rev-vdW-DF2 gives Cu2TeBr6 [R-3] a lattice constant a of 6.798 Å, a lattice constant c of 19.02 Å, a density of 4.804 g/cm³ and a mean distance to the nearest neighbour of 2.407 Å.
r²SCAN predicts that monoclinic TiSi3O8 [P2/m] has a lattice constant a of 4.285 Å, a lattice constant b of 2.732 Å, a lattice constant c of 8.650 Å, a density of 4.265 g/cm³, a mean distance to the nearest neighbour of 1.797 Å and a β of the conventional cell of 90.11 °.
r²SCAN gives orthorhombic NbMoTi2O8 [C222] (remark: doubtful: the average over energy may be far from the value at the Fermi level itself, and can even change the other way) a density of states within about 0.4 eV of the Fermi level of 0.229 states/eV per atom.
GGA-PBEsol predicts that hexagonal Y3Pd2In3 [P-62m] ((0001) biaxial strain, ε = -2.4%) (remark: doubtful) has a density of states within about 0.2 eV of the Fermi level of 0.686 states/eV per atom and an energy relative to the unstrained cell of 9.317 meV/atom.
DD-r2SCANH gives rorisite (CaFCl) ((001)-plane biaxial strain: +2.4%, cell clamped out of plane) a calculated smallest direct gap of 9.373 eV.
r²SCAN predicts that tetragonal AgIn3As2Te2 [P-4m2] has a volume of 31.2 Å³ per atom.
r²SCAN predicts that monoclinic VHg [P21/m] has a formation energy of 0.27 eV per atom.
GGA-PBEsol predicts that tetragonal La2TiZnSb2O2 [P-4m2] has a calculated band gap of 0.00 eV.
r²SCAN predicts that tetragonal MgCu2SnS4 [P-42m] has a formation energy of -0.74 eV per atom.
r²SCAN gives rhombohedral Hf4Mo [R-3m] a density of 13.07 g/cm³, a mean distance to the nearest neighbour of 2.764 Å, a lattice constant a of 4.906 Å, a lattice constant c of 14.81 Å and a mean distance from the Hf site to its 14 nearest neighbours of 3.198 Å.
r²SCAN gives trigonal W2V2STe7 [P3m1] a calculated band gap of 0.00 eV.
TASK predicts that KAcCl4 [Imma] has a calculated band gap of 6.74 eV.
GGA-PBEsol predicts that tetragonal KAu2PO4 [I-42m] has a reflectance at 589 nm of 16.99 %, a refractive index at 589 nm of 2.302, an extinction coefficient at 589 nm of 0.435, a refractive index at 193 nm of 1.950 and an extinction coefficient at 193 nm of 0.824.
LAK gives trigonal Rh2Al3 [P-3m1] (remark: doubtful: it includes the strain energy of another functional's geometry) a formation energy of -0.83 eV per atom.
HSE predicts that tetragonal ZrCuGe2 [P4/nmm] has a density of states within about 0.2 eV of the Fermi level of 0.279 states/eV per atom.
r2SCAN-L predicts that orthorhombic Ta2Ir5Co [Amm2] ((001) biaxial strain, ε = -1%) has a density of states within about 0.2 eV of the Fermi level of 0.482 states/eV per atom.
GGA-PBEsol predicts that tetragonal NbCo3Al2 [P4/mmm] has a volume of 12.0 Å³ per atom.
GGA-PBEsol predicts that orthorhombic NaAuO2 [Cmcm] (+2% strain applied along the [010] axis) has a calculated band gap of 1.02 eV.
GGA-PBEsol gives cubic Mn3Ge [Pm-3m] (++− spin pattern) a net magnetic moment of 0.34 μB per atom. When Mn3Ge (D0_22, I4/mmm) is measured, the saturation moment per atom is 0.23 μB (298 K, composition Mn3.4Ge).
HSE gives rhombohedral Na5InF8 [R-3m] (initial space group C2/m) a reflectance at 589 nm of 1.553 %, a refractive index at 589 nm of 1.285, an extinction coefficient at 589 nm of 0.000, a refractive index at 193 nm of 1.369 and an extinction coefficient at 193 nm of 0.000.
r²SCAN predicts that antiperovskite Sr3GeO [Pnma] (+1.2% strain applied along the [010] axis) has a volume of 26.1 Å³ per atom. Measurements on unstrained Sr3GeO (Pnma) find a volume of 25.73 Å³/atom (diffraction).
HSE06+D3 gives triclinic C5H10N2O7P2 [P-1] (remark: doubtful) a hole mass (harmonic mean over directions) of 4.116 m_e.
BEEF-vdW predicts that tetragonal TaRhCoCd [I-4m2] (lattice fixed to that of TaRhCoZn) has a net magnetic moment of 0.00 μB per atom.
GGA-PBEsol gives orthorhombic La2Cu2O5 [Pbam] ((001)-plane biaxial strain: +2.4%, cell clamped out of plane) a density of states within about 0.4 eV of the Fermi level of 0.253 states/eV per atom, an energy relative to the unstrained cell of 12.19 meV/atom and a mean in-plane stress, positive in tension of 6.213 GPa.